First-principles data

At the LDA level, AuCs2Sb [Cmcm] shows a volume of 38 Å³ per atom.

At the PBEsol level, Sn7C [Pm] shows a volume of 29 Å³ per atom.

At the HISS level, ordered Hg0.2Cd0.8Se0.4Te0.6 [R3m] shows a volume of 32 Å³ per atom.

At the PBEsol level, ScCo3Al4 [Im-3m] shows a volume of 13 Å³ per atom.

At the r2SCAN level, GeC2N4 [Pn-3m] shows a volume of 23 Å³ per atom.

According to r2SCAN+rVV10, Mo2WSTe3Se2 [Cm] (+1.5% biaxial strain in the (001) plane) has a volume of 24 Å³ per atom.

At the PBEsol level, Li3As [Pm-3n] shows a volume of 14 Å³ per atom. Experimentally, Li3As (P63/mmc) has a volume of 16.27 Å³/atom (diffraction).

At the MACE-MPA-0 (machine-learned potential) level, Pd3In [Pm-3m] shows a volume of 17 Å³ per atom.